Computed values

Calculations on C15 NbCo2 in Fd-3m with r2SCAN yield a volume of 13.0 Å³/atom. In the lab, it shows a volume of 12.95 Å³/atom (diffraction).
Calculations on triclinic ordered In0.5Ga1.5O3 in P-1 with DD-RSH-CAM with spin-orbit coupling yield a calculated excess of the least direct gap over the band gap by DD-RSH-CAM of 0.06 eV.
Calculations on triclinic Ba4Sn11RuO16 (barium tin ruthenium oxide) in P1 with r2SCAN yield a volume of 19.5 Å³/atom.
With HSE06, we obtain for CuAu-I Ga0.5Al0.5As a calculated band gap of 1.84 eV.
Calculations on orthorhombic indium tantalate in Cmcm with HSE06 yield a calculated least direct gap of 5.04 eV.
With r2SCAN, we obtain for the (10-12) facet of trigonal Ho3P2Se in P-3m1 an adsorption energy of H by r2SCAN of 0.19 eV, an adsorption energy of NH2 by r2SCAN of -0.67 eV and an adsorption energy of H less that of NH2 by r2SCAN of 0.86 eV.
With r2SCAN, we obtain for the (011) facet of orthorhombic BaCa2Al2Si2 (barium calcium aluminum silicide) in Immm a work function of 2.05 eV.
Calculations on NaPt2Se3 in P63mc with r2SCAN with spin-orbit coupling yield a spin splitting at the valence edge in r2SCAN of 81 meV, a linear coefficient of the valence edge's spin splitting in r2SCAN of 0.44 eV Å, a share of Rashba's pattern in the valence edge's spins in r2SCAN of 57 %, a share of the valence edge's spins on one axis in r2SCAN of 99 % and an overall share of the valence edge's spins on one axis in r2SCAN of 50 %.
Calculations on monoclinic IrSn3S (iridium tin sulfide) in C2/c with r2SCAN+rVV10 yield a formation energy of -0.38 eV/atom.
Calculations on the (113) facet of tetragonal Pt5ZnAs (platinum zinc arsenide) in P4/mmm with r2SCAN yield a surface energy of 1.43 J/m2.
Calculations on hexagonal Ca2NiC (calcium nickel carbide) in P-6m2 with r2SCAN yield a largest atomic moment of 0.11 μB, a magnetisation of 0.04 T, a size of the spin polarisation at Fermi level of 32 % and a lead of parallel spins over the best other order of 8.2 meV per magnetic atom.
With r2SCAN, we obtain for tetragonal MnFeGa intermetallic in P4/mmm a volume of 12.9 Å³/atom.
Calculations on an Ag interstitial in high-temperature barium metasilicate with r2SCAN yield a binding energy of one added Ag atom of -3.77 eV, a volume that one added Ag atom takes up of 29.4 Å³ and a change of the cell's net moment with one Ag atom added of 1 μB.
With r2SCAN, we obtain for Ta5Ni4P4 in I4/m a net magnetic moment of 0.00 μB/atom.
Calculations on cristobalite-type boron arsenate with the study of doping limits (r2SCAN, against HSE06's band edges) yield a n-type doping limit below the conduction-band bottom of 1.40 eV, a p-type doping limit above the valence-band top of 1.61 eV and a lower doping limit of 1.40 eV.
Calculations on monoclinic ordered ZnGe0.0625Si0.9375AsP in C2 with r2SCANh yield a calculated band gap with spin-orbit coupling of 1.84 eV, a density of 4.16 g/cm³ and an energy above competing phases of 10 meV/atom.
Calculations on monoclinic cadmium tetraphosphide in P21/c with HSE06 yield a calculated band gap of 0.96 eV. Experiment gives it a band gap of 0.91 eV.
Calculations on the (010) facet of monoclinic Cu2SnSeS2 in Cc with the study of adsorption in HSE06 (starting from r2SCAN's structures) (remark: at this coverage) yield an adsorption energy of S by HSE06 of 0.98 eV.
Calculations on monoclinic YBiO4 (yttrium bismuth oxide) in P2/c with r2SCAN yield an elongation of the equilibrium shape of 1.16, a flatness of the equilibrium shape of 1.03, a share of the equilibrium shape on its main form of face of 39 %, a mean surface energy of the equilibrium shape of 0.98 J/m², a formation energy of a 5 nm particle of -2.102 eV per atom and a sphericity of the equilibrium shape of 0.91.
Calculations on Ba2Hf3O8 in C2/m with r2SCAN yield a depth of the self-trapped hole's level of 2.19 eV and a hole self-trapping energy of 0.815 eV.
Calculations on monoclinic NaCr3O8 (sodium chromium oxide) in C2/m with r2SCAN+U yield a net magnetic moment of 0.00 μB/atom.
Calculations on orthorhombic monocalcium aluminate in Pna21 with r2SCAN yield a net magnetic moment of 0.00 μB/atom.
Calculations on Ruddlesden-Popper Ba2ZrO4 in I4/mmm (pH: 7) with a Pourbaix diagram (r2SCAN, with tabulated energies of ions and oxides) yield a driving force to decompose in water at pH 7 and 1.23 V of 0.49 eV per atom, a share of its atoms other than O and H that dissolve or leave as gas at pH 7 and 1.23 V of 67 % and a volume of the solids with oxygen that it turns into at pH 7 and 1.23 V, over its own of 0.3.
With r2SCAN, we obtain for a neutral vacant O site in cubic Sc3RhO6 (scandium rhodium oxide) in Ia-3 (μ_O at the O-rich limit) a formation energy of 4.54 eV.
With r2SCAN+rVV10, we obtain for the (211) facet of tetragonal Ag2MgGeS4 in I-4 a surface energy of 0.62 J/m2.
With the study of doping limits (r2SCAN, against HSE06's band edges), we obtain for orthorhombic BaSm2O4 (barium samarium oxide) in Pnma a n-type doping limit below the conduction-band bottom of -0.05 eV and a p-type doping limit above the valence-band top of 0.71 eV.
With r2SCAN, we obtain for UAl2Ge in P4/mmm a formation energy of -0.33 eV/atom.
Calculations on the (101) facet of monoclinic ordered Cd0.5Zn0.5Te0.75Se0.25 in C2 with r2SCAN yield a surface energy of 0.30 J/m2.
Calculations on cubic Tb4FeGa6Ge6 (terbium iron gallium germanide) in Im-3m with r2SCAN yield a bulk modulus of 83 GPa.
Calculations on the (110) facet of Heusler Co2TiSn in Fm-3m with RPBE yield an adsorption energy of H by RPBE of -0.715 eV.
With r2SCAN, we obtain for Ni4SnGe3 in P21/m a shear modulus of 59 GPa and a Young's modulus of 156 GPa.
Calculations on cubic Ca3Ni4Ga4 intermetallic in I-43m with r2SCAN yield a bulk modulus of 87 GPa.